First-principles data

With PET-MAD-S 1.6 (machine-learned potential), we obtain for Nb2O6Sn in No. 164 (at 6 GPa) a volume per atom of 11 A^3/atom. As measured, Nb2O6Sn (C2/c) at ambient pressure has a volume of 12.87 Å³/atom (diffraction).
Calculations on GeSi3 in R3m (+3% biaxial strain in the (0001) plane) with Tersoff (force field) yield a volume per atom of 22 A^3/atom.
With rev-vdW-DF2, we obtain for BrCl5Na6 in No. 65 (-1% biaxial strain in the (010) plane) a volume per atom of 23 A^3/atom.
Calculations on RuSi2 in No. 139 with PBEsol yield a volume per atom of 13 A^3/atom.
With AM05, we obtain for AlGaMgSe4 in No. 82 (at 2 GPa) a volume per atom of 24 A^3/atom.
Calculations on Ge2Si3 in No. 8 (-2% biaxial strain in the (010) plane) with PBEsol yield a volume per atom of 21 A^3/atom.
Calculations on B2 ScRu in Pm-3m (-0.75% biaxial strain in the (001) plane) with PBEsol yield a volume per atom of 16 A^3/atom. Experiment gives unstrained ScRu (Pm-3m) a volume of 16.43 Å³/atom (diffraction).
Calculations on N4NbTa3 in No. 8 with PBEsol yield a volume per atom of 10 A^3/atom.
Calculations on PbCaTi2O6 in P4/mmm with SevenNet-0 (machine-learned potential) yield a volume per atom of 12 A^3/atom.
With PET-OMat-S (machine-learned potential), we obtain for Ag3In in No. 164 (+1.2% biaxial strain in the (0001) plane) a volume per atom of 20 A^3/atom. As measured, unstrained Ag3In (Pm-3m) has a volume of 17.79 Å³/atom (diffraction).
Calculations on α-Ga2O3 in R-3c (+1.5% uniaxial strain along [1-100]) with PBEsol yield a volume per atom of 10 A^3/atom. Experimentally, unstrained Ga2O3 (C2/m) has a volume of 10.44 Å³/atom (273 K, diffraction).
Calculations on As4In5P in No. 82 (-2% uniaxial strain along [100]) with PBE+D3(BJ) yield a volume per atom of 28 A^3/atom.